At the r2SCAN level, an orthorhombic Sr₂Ni₂SiP(100) slab [Cmc2₁] (nonmagnetic calculation) shows an E_surf of 0.71 J/m2.
According to r2SCAN+D4, rhombohedral bismuth telluride (Bi₃Te₄) [R3̄m] has a magnetic moment of 0.00 μ_B/atom.
Experimentally, Sb2O5 (C2/c) has a volume of 11.37 Å³/atom (diffraction). According to r2SCAN, Sb2O5 [C2/c] (no spin) has an atomic volume of 11.5 Å3/atom.
At the r2SCAN level, B3AsP2 [P3m1] shows a calculated band gap Eg of 1.03 eV.